C14 Fe₂W by EAM (force field) => mean atomic volume 12.8 Å3/atom
tetragonal Fe₃Co₃Ni₄ [P4mm] by MACE-MPA-0 (machine-learned potential) => B0 192 GPa
trigonal ordered Ge₀.₅Sn₀.₅O₂ [P312] by LAK => theoretical energy gap 3.17 eV
monoclinic Ti₇NiSi₈ [Pm], -2.25% biaxial strain in the (001) plane by DFT (PBEsol) => density of electronic states g(E) within roughly 0.4 eV on either side of the Fermi level 0.526 states/eV per atom, energy relative to the unstrained structure 13.94 meV/atom, average in-plane normal stress (+ tensile, − compressive) -6.827 GPa
trigonal ordered Mg₀.₅Zn₀.₅Se [P3m1], +0.8% biaxial strain in the (0001) plane by DFT (PBEsol) => theoretical energy gap 1.39 eV
cubic WO₃ by rVV10 => mean atomic volume 14.2 Å3/atom; vs experimental value: WO3 (P21/c): volume 13.24 Å³/atom (diffraction)
orthorhombic MoAl [Cmmm] by MACE-MPA-0 (machine-learned potential) => B0 199 GPa
trigonal Sc₂InN₃ [P3̄m1] by DFT-LDA => enthalpy of formation -1.58 eV/atom
tetragonal CoIn₂ [I4/mmm] by DFT (PBE) => enthalpy of formation 0.20 eV/atom
ScH2F [P4/mmm] by AM05 => elastic stiffness constant C13 8.24 GPa, elastic stiffness constant C33 272.7 GPa, elastic stiffness constant C44 13.63 GPa, polycrystalline Poisson's ratio ν (Hill average) 0.335, longitudinal sound speed in the polycrystalline material 6.796 km/s, transverse elastic wave velocity in the polycrystal 3.383 km/s
Fe3CoPt3Ni5 [Pmm2] by DFT (PBE) => net magnetization 1.25 μB per atom
MoTe₂, 2D sheet, +0.5% biaxial strain in its plane by DFT-LDA => wavenumber of the lowest-lying optical phonon at the Brillouin zone centre (negative if imaginary) 119.3 cm-1